* Mn₄Cu₃CaO₁₂ (Im3̄): PBE+U volume per atom 10.1 Å^3/atom [experiment: volume = 9.49 Å³/atom (diffraction)]
* ScCoC₂H (Amm2): DFT (PBE) volume per atom 8.9 Å^3/atom